DFT results

At the DFT (r2SCAN) level, Zn3S4 [C2/c] shows a bulk modulus B of 67 GPa.
At the DFT (r2SCAN) level, Na2Pd3AgIn2 [P-4m2] shows a bulk modulus B of 82 GPa.
At the DFT (r2SCAN) level, CaCu2Al2 [I4/mmm] shows a bulk modulus B of 78 GPa.
At the DFT (r2SCAN) level, ScCuSn [F-43m] shows a bulk modulus B of 94 GPa.
According to DFT (r2SCAN), K2Sr2PbO5 [C2/m] has a bulk modulus B of 70 GPa.
At the DFT (r2SCAN) level, B32 NaIn shows a bulk modulus B of 28 GPa.
As measured, Ti3AlC (Pm-3m) has a bulk modulus of 140.4 GPa (powder). At the DFT (r2SCAN) level, antiperovskite Ti3AlC shows a bulk modulus B of 163 GPa.
Experimentally, KNiF3 (Pm-3m) has a bulk modulus of 85 GPa (from the measured elastic constants of Rousseau et al. 1974). According to r2SCAN+U, perovskite KNiF3 [Pm-3m] has a bulk modulus B of 86 GPa.